Simulation summary

PBEsol run on ordered YAgSe1.5S0.5 [Cm], 6 GPa finished: calculated electronic band gap = 1.27 eV
MACE-MPA-0 (machine-learned potential) run on Cd1 Sb2 [I4_122] finished: average volume per atom = 33.7 Å^3/atom
r2SCAN run on Mg2AlNbO6 [Fm-3m] finished: calculated electronic band gap = 2.44 eV
PBE0-1/3 run on macedonite (lead titanate) finished: calculated lowest direct band-gap energy E_dir = 5.253 eV
PBEsol run on thorium nitride bromide [P4/nmm], -0.5% equibiaxial strain in (001) (remark: doubtful: it relaxed to a cell whose proportions differ from the given one's by over 8%; without LO-TO splitting) finished: highest optical phonon frequency at Γ = 560 1/cm
SOGGA11 run on Y3Zn2CdIn6 [C2/m] finished: N(E) within ~0.4 eV of EF = 0.397 states/eV per atom
r2SCAN run on Ba2TiSnS6 [R-3] finished: maximum phonon frequency at Γ (simulation cell) = 376.5 1/cm
MACE-MPA-0+D3(BJ) (machine-learned potential) run on Bi2SO6 [C2/c] finished: polycrystalline shear modulus in the Voigt-Reuss-Hill approximation = 42.69 GPa, isotropic Young's modulus in the Voigt–Reuss–Hill (VRH) scheme = 115.7 GPa, Poisson's ratio (Hill) = 0.355, longitudinal sound velocity vl (polycrystalline) = 4.926 km/s, transverse sound velocity vt of the polycrystalline aggregate = 2.334 km/s, ΘD (elastic) = 333.7 K
r2SCAN run on Si2N2O [Cmc21], +3% biaxial strain in the (001) plane finished: average volume per atom = 12.5 Å^3/atom; vs expt.: unstrained Si2N2O (Cmc21): volume = 11.70 Å³/atom (diffraction)
r2SCAN run on MgCu2SiSSe3 [Cm] (remark: without LO-TO splitting) finished: highest optical phonon frequency at Γ = 462 1/cm
HSEsol run on Zr2Pt2PbSi [R3m] finished: calculated lowest direct band-gap energy E_dir = 1.647 eV
SevenNet-l3i5 (machine-learned potential) run on Be2 Cd3 S1 Se4 [R3m] finished: softest optical mode frequency at q = 0 (negative if unstable) = 22.58 1/cm
HSE06 run on Ag3 Sb1 [Pmmn] finished: average volume per atom = 19.7 Å^3/atom; vs expt.: volume = 19.03 Å³/atom (diffraction)
LDA run on Ba1 Cd2 Pt1 Si1 [I4mm] finished: N(E) within ~0.2 eV of EF = 0.456 states/eV per atom
BEEF-vdW run on Ba3 Cl3 P1 [Pm-3m] finished: average volume per atom = 38.2 Å^3/atom
HSE06 run on Zr2AlC MAX phase [P63/mmc] (remark: without LO-TO splitting) finished: highest optical phonon frequency at Γ = 588 1/cm
MACE-MPA-0+D3(BJ) (machine-learned potential) run on SrZnAsH [P3m1] finished: softest optical mode frequency at q = 0 (negative if unstable) = 124.1 1/cm
PBEsol run on Bi2 Sr2 Zn1 [Cmc2_1] finished: average volume per atom = 32.7 Å^3/atom
HSE03 run on Al1 Mo2 [P-3m1] finished: softest optical mode frequency at q = 0 (negative if unstable) = 196.5 1/cm
r²SCAN+D3(BJ) run on Bi2 S2 Te1 [C2/m], -0.75% [100] uniaxial strain finished: calculated electronic band gap = 1.40 eV
PBEsol run on Al1 Sc1 Si1 [I4_1md] finished: ρλ perpendicular to the c-axis = 53.60 10⁻¹⁶ Ω m², ρ0λ along c = 42.49 10⁻¹⁶ Ω m², Poisson's ratio (Hill) = 0.293, longitudinal sound velocity vl (polycrystalline) = 7.087 km/s, transverse sound velocity vt of the polycrystalline aggregate = 3.836 km/s, ΘD (elastic) = 486.0 K
PBEsol+SOC run on TaGa [Cmcm] finished: N(E) within ~0.2 eV of EF = 0.210 states/eV per atom
rev-vdW-DF2 run on 2H-tantalum diselenide finished: average volume per atom = 22.5 Å^3/atom; vs expt.: volume = 21.58 Å³/atom (diffraction)
PBEsol run on Au1 Cl1 Rb2 [R-3m] finished: effective mass of electrons = 0.42 m0
PET-OMat-S (machine-learned potential) run on K2Na2GeO4 [C2/m] finished: average volume per atom = 15.3 Å^3/atom
SevenNet-l3i5 (machine-learned potential) run on Cs2ZrBr5I [I4mm], -0.8% biaxial strain in the (100) plane finished: average volume per atom = 40.5 Å^3/atom
r2SCAN run on ordered TiTaSi0.25Ge0.75 [Amm2], in the Zr4Ta4SiGe3 lattice finished: softest optical mode frequency at q = 0 (negative if unstable) = -45.88 1/cm
PBEsol run on Ba1 Mg3 Te4 [P6_3/mmc] finished: bulk modulus B = 44 GPa
optB88-vdW run on Ga1 Mg1 Ru1 [Pmmm] finished: ΔEf = -0.25 eV atom⁻¹
HISS run on Ag2 Hf1 Zn1 [Fm-3m] finished: calculated electronic band gap = 0.00 eV
mBEEF run on ordered Ca2Ta0.5Nb0.5N3 [C2] finished: average volume per atom = 13.2 Å^3/atom
r2SCAN run on NaCaLaF6 [P3], -1% biaxial strain in the (0001) plane finished: average volume per atom = 13.1 Å^3/atom